formula & symmetry & system & method & result & experiment \\
\hline
Ru2ZnP & P4/mmm & - & PET-MAD-S 1.6 (machine-learned potential) & lowest Γ-point phonon frequency excluding acoustic modes (imaginary reported as negative) 97.17 cm⁻¹ & - \\
Ruddlesden-Popper Sr2TiO4 & - & +1.5% (110) biaxial strain & HSE06 hybrid DFT & computed E_gap 3.52 eV & unstrained Sr2TiO4 (I4/mmm): band gap = 3.52 eV (powder, 295 K, diffuse reflectance) \\
MnSi2 & Fm-3m & - & PBEsol+SOC & total magnetic moment per atom 0.56 Bohr magnetons per atom & - \\
ordered AlCuSTe0.5Se0.5 & Cm & - & DFT (PBEsol) & Debye temperature from elastic constants 280.0 K & - \\